At the r2SCAN level, TiNi2Pt9 [P4/mmm, no. 123] shows a volume per atom of 14.5 A^3/atom.
According to r²SCAN+rVV10, C20H16N14Ni [P-1] has a volume per atom of 10.2 A^3/atom.
At the r2SCAN level, PtCu2Au [Pmmm, no. 47] shows a volume per atom of 14.0 A^3/atom.
At the r2SCAN level, Cs2Hg3ZnF12 [R-3m, no. 166] shows a volume per atom of 19.1 A^3/atom.
In the lab, AuCd (Pmma) shows a volume of 18.27 Å³/atom (diffraction). According to r2SCAN, B19 AuCd [Pmma, no. 51] has a volume per atom of 18.8 A^3/atom.
According to r2SCAN, Pt12AgSn3 [P4/mmm, no. 123] has a volume per atom of 16.1 A^3/atom.
According to r2SCAN, YMgRhCu [F-43m, no. 216] has a volume per atom of 17.9 A^3/atom.
According to r²SCAN+U+rVV10, ZnMnCl6 [P-31m] has a volume per atom of 23.6 A^3/atom.
According to r²SCAN+rVV10, CsInP2S7 [C2] has a volume per atom of 26.0 A^3/atom.
According to r2SCAN, Hf2ZrPt9 [P4/mmm, no. 123] has a volume per atom of 16.1 A^3/atom.
At the r²SCAN+U level, (VO)3(AsO4)2·2H2O [P-1, no. 2] shows a volume per atom of 10.6 A^3/atom.
According to r2SCAN, Ag14InSb [Amm2, no. 38] has a volume per atom of 18.2 A^3/atom.
At the r2SCAN level, Cr3Al9Si [P6_3/mmc, no. 194] shows a volume per atom of 14.7 A^3/atom.
At the r2SCAN level, BaCuTe2S4 [I-42m] shows a volume per atom of 24.6 A^3/atom.
At the r2SCAN level, L12 LiAl3 shows a volume per atom of 16.0 A^3/atom.
According to r2SCAN, Pd5Pt5Cu2 [C2/m, no. 12] has a volume per atom of 14.5 A^3/atom.
According to r²SCAN+rVV10, Cs2(OH)Br [P21/m] has a volume per atom of 29.6 A^3/atom.
At the r²SCAN+rVV10 level, RbGdCl4 [P2/c, no. 13] shows a volume per atom of 31.6 A^3/atom.
At the r²SCAN+rVV10 level, CaIr4Bi12 [Im-3, no. 204] shows a volume per atom of 27.3 A^3/atom.
According to r²SCAN+rVV10, C12H9N3O2S [P-1] has a volume per atom of 10.1 A^3/atom.
At the r2SCAN level, ScCu4Ga2 [R-3m, no. 166] shows a volume per atom of 14.4 A^3/atom.
According to r2SCAN, Y2Pd5Au [I4/mmm, no. 139] has a volume per atom of 17.4 A^3/atom.
At the r2SCAN level, KLi2PbF8 [P-1, no. 2] shows a volume per atom of 14.3 A^3/atom.
Experimentally, K3H5P4O14 (C2/c) has a volume of 12.66 Å³/atom (diffraction). At the r2SCAN level, K3H5P4O14 [C2/c, no. 15] shows a volume per atom of 12.6 A^3/atom.
At the r²SCAN+rVV10 level, C24H28N4O4 [P-1, no. 2] shows a volume per atom of 8.5 A^3/atom.
At the r²SCAN+U level, CaMg14TiO16 [Pmmm, no. 47] shows a volume per atom of 9.8 A^3/atom.
At the r2SCAN level, Ti2V5Mo4 [C2/m, no. 12] shows a volume per atom of 14.6 A^3/atom.
At the r²SCAN+rVV10 level, K4GaBr7 [C2, no. 5] shows a volume per atom of 35.0 A^3/atom.
At the r2SCAN level, La2VPt3Si4 [P-4m2] shows a volume per atom of 18.4 A^3/atom.
At the r²SCAN+rVV10 level, Tl2CaTa2O7 [C2/m, no. 12] shows a volume per atom of 14.6 A^3/atom.
According to r2SCAN, Ti2AgZn [P4/mmm] has a volume per atom of 16.2 A^3/atom.
According to r²SCAN+rVV10, NdBiI6 [C2, no. 5] has a volume per atom of 44.3 A^3/atom.